Computed values

## Rb3SmSb2 (space group Cmce)
DFT-HSE06 results
remark: 4f levels left out
computed bandgap: 1.7 eV

## TiMoN₃ (space group C2/m)
DFT-r2SCAN results
heat of formation: -1.0 eV/atom

## BaAu₃GaS₄ (space group C2/c)
DFT-r2SCAN results
magnetic moment per atom: 0.0 μB/atom

## CaLuAgTe3 (space group P21/m)
r²SCAN+rVV10 results
heat of formation: -1.3 eV/atom

## RuIr₃ (space group P6₃/mmc)
DFT-r2SCAN results
bulk modulus B: 370 GPa
experiment: Ir0.75Ru0.25 (alloy, Fm-3m): bulk modulus 332 GPa (X-ray diffraction in a diamond anvil cell)

## PdB (space group P21/m)
DFT-r2SCAN results
magnetic moment per atom: 0.0 μB/atom

## Ba₂AgTaO₅ (space group Pnna)
DFT-r2SCAN results
average volume per atom: 16 Å^3/atom

## KSbO3-type Bi₃Os₃O₁₁
DFT-PBEsol results
remark: the magnetic order is undecided
magnetic moment per atom: 0.0 μB/atom